Calculated properties

Q: What does PET-MAD-S 1.6 (machine-learned potential) give for Pb3ZrTi2O9 (space group Cm) (-0.5% biaxial strain in the (001) plane)?
A: The average volume per atom is 13 A^3/atom.

Task: estimate the PET-OMAD-S (machine-learned potential) result for orthorhombic BaPb2Zr3O9 (space group Amm2, no. 38) (uniaxial strain ∥ [100]: +2%).
Answer: E_strain 3.859 meV/atom and uniaxial stress σ (positive in tension) 4.185 GPa

Q: What does DFT (PBE) give for orthorhombic Rb2S3 (space group Cmc21, no. 36) (with the lattice vectors of Cs2S3)?
A: The electron band mass is 0.68 m0.

Task: estimate the PW91 result for zinc blende GaP (space group F-43m, no. 216).
Answer: theoretical E_gap 1.6 eV
In the lab, GaP (F-43m) shows a band gap of 2.26 eV (zinc blende, indirect).

Task: estimate the DFT (PBEsol) result for trigonal CsRbCl2 (space group P-3m1, no. 164).
Answer: D_calc 3.172 g/cm3, ⟨dNN⟩ 3.331 angstrom, cell length a 4.624 angstrom, c 8.180 angstrom and average distance from the Cl site to its 6 nearest neighbors 3.364 angstrom

Q: What does PET-OMat-S (machine-learned potential) give for spinel MnIn2O4 (+1.5% (001) biaxial strain, out-of-plane dimension fixed)?
A: The E_strain is 5.169 meV/atom and the mean in-plane stress σ∥ (positive = tensile) is 3.893 GPa.

Task: estimate the SCAN result for monoclinic Hf4Ti3N7 (space group C2/m, no. 12) (uniaxial strain ∥ [010]: -1%).
Answer: DOS within ~0.4 eV of EF 0.358 states/eV per atom

Q: What does SevenNet-l3i5 (machine-learned potential) give for Te-I (remark: without LO-TO splitting)?
A: The highest phonon wavenumber at q = 0 (without LO–TO splitting) is 103 cm⁻¹.
Measurements on it find a highest zone-centre phonon of 140 cm⁻¹ (trigonal, 300 K, Raman scattering).

Q: What does DFT-LDA give for cubic perovskite YAlO3?
A: The average volume per atom is 10 A^3/atom.
As measured, YAlO3 (P63/mmc) has a volume of 12.34 Å³/atom (diffraction).

Q: What does MACE-MPA-0 (machine-learned potential) give for orthorhombic GaAl2BN4 (space group Pmm2, no. 25)?
A: The Debye temperature from elastic wave velocities is 828.3 K.

Task: estimate the HSE06@PBE result for hexagonal H2CdO2 (-1.5% strain along [0001], no Poisson relaxation).
Answer: theoretical E_gap 3.2 eV
Experimentally, H2CdO2 (P-3m1) has a band gap of 4.45 eV (nanostructure, 40 nm, optical absorption).

Q: What does LDA+SOC give for trigonal HfZrS2Se2 (space group P3m1, no. 156) (+1.2% (0001) biaxial strain)?
A: The E_strain is 3.125 meV/atom and the mean in-plane stress σ∥ (positive = tensile) is 1.829 GPa.

Task: estimate the LAK result for tetragonal ScAg (space group P4/nmm, no. 129).
Answer: average volume per atom 22 A^3/atom
As measured, ScAg (Pm-3m) has a volume of 19.86 Å³/atom (diffraction).

Task: estimate the DFT (PBEsol) result for TaRu (space group P4/mmm).
Answer: average volume per atom 15 A^3/atom
Experimentally, TaRu (P4/mmm) has a volume of 15.79 Å³/atom (diffraction).

Task: estimate the DFT-LDA result for tetragonal TaVN2 (space group P4/mmm, no. 123) (remark: doubtful).
Answer: Fermi-surface average of vF 4.486 10⁵ m/s

Q: What does DFT (PBE) give for rhombohedral Al8P7As (space group R3m, no. 160) (+0.75% (0001) biaxial strain)?
A: The average volume per atom is 21 A^3/atom.

Q: What does DFT (PBE) give for orthorhombic SnO2 (space group Fddd, no. 70)?
A: The average volume per atom is 24 A^3/atom.
In experiments on SnO2 (P42/mnm), the volume is 11.97 Å³/atom (diffraction).

Task: estimate the DFT (PBEsol) result for monoclinic HfZrO4 (space group Pc, no. 7) (uniaxial strain ∥ [010]: +2.4%).
Answer: theoretical Eg (direct) 4.157 eV

Task: estimate the r2SCAN meta-GGA result for Au2In6Sn (space group P-3m1).
Answer: average volume per atom 26 A^3/atom

Q: What does DFT-LDA give for hexagonal ZrNi6Si6 (space group P6/mmm, no. 191) (uniaxial strain ∥ [0001]: +0.75%)?
A: The theoretical E_gap is 0.0 eV.

Task: estimate the PW91 result for orthorhombic TiGeSi (space group Fdd2, no. 43) (under +2.4% shear between [100] and [001]).
Answer: theoretical E_gap 0.0 eV

Task: estimate the MACE-MPA-0 (machine-learned potential) result for orthorhombic Bi2TaSbO8 (space group Immm, no. 71).
Answer: average volume per atom 15 A^3/atom

Q: What does BLYP give for hexagonal Laves phase TaCr2 (remark: doubtful: it includes the strain energy of another functional's geometry)?
A: The formation energy per atom is 0.0 eV atom⁻¹.
In the lab, TaCr2 (Fd-3m) shows a formation enthalpy of -26.99 kJ/mol (298 K, heat capacity combined with earlier thermochemical measurements).

Q: What does DFT (PBE) give for rutile-type CaBr2 (space group P42/mnm, no. 136)?
A: The average volume per atom is 35 A^3/atom.
Measurements on CaBr2 (Pnnm) find a volume of 32.74 Å³/atom (diffraction).